tetragonal GeAs: calculated and measured properties

Lattice constant c: lab: 5.832 Å (powder, X-ray diffraction) | calculated: r²SCAN 5.97 Å; GGA-PBE 6.035 Å
Lattice constant a: lab: 3.715 Å (tetragonal high-pressure phase (distorted NaCl), quenched, X-ray precession photographs) | calculated: r²SCAN 3.695 Å; GGA-PBE 3.73 Å
Density: lab: 6.1 g/cm³ (tetragonal high-pressure phase (distorted NaCl), quenched, X-ray density) | calculated: r²SCAN 6.01 g/cm³; r2SCAN+D4 6.1 g/cm³; r2SCAN+rVV10 6.09 g/cm³; GGA-PBE 5.835 g/cm³